DFT results

## monoclinic Y4OsBr4 (space group C2/c)
DFT-r2SCAN results
cell volume per atom: 28.9 Å3/atom

## Zr3ZnC (space group Pm-3m)
DFT-PBEsol results
cell volume per atom: 17.9 Å3/atom

## tetragonal K2Rh4P3 (space group I4/mmm)
DFT-r2SCAN results
cell volume per atom: 22.4 Å3/atom

## rhombohedral TlSmS2 (space group R-3m)
r2SCAN+rVV10 results
cell volume per atom: 26.9 Å3/atom

## cubic TiRuTe (space group F-43m)
DFT-PBEsol results
cell volume per atom: 18.6 Å3/atom

## monoclinic Li7Cu5Ta4O16 (space group P2)
DFT-r2SCAN results
cell volume per atom: 10.7 Å3/atom

## tetragonal BaMg2Pb2 (space group P4/nmm)
DFT-r2SCAN results
cell volume per atom: 30.6 Å3/atom
measured: volume = 30.27 Å³/atom (diffraction)

## monoclinic CsCuTeO3 (space group P2_1/m)
DFT-r2SCAN results
cell volume per atom: 21.2 Å3/atom

## cubic Cs2RbYF6 (space group Fm-3m)
DFT-r2SCAN results
cell volume per atom: 22.5 Å3/atom
measured: volume = 22.29 Å³/atom (diffraction)

## orthorhombic BaPd2H3 (space group Cmmm)
DFT-r2SCAN results
cell volume per atom: 15.3 Å3/atom

## monoclinic Rb2Cr3Se4 (space group Cm)
r2SCAN+rVV10 results
cell volume per atom: 27.4 Å3/atom

## tetragonal CaHI (space group P4/nmm)
optB86b-vdW results
cell volume per atom: 23.2 Å3/atom
measured: volume = 24.70 Å³/atom (diffraction)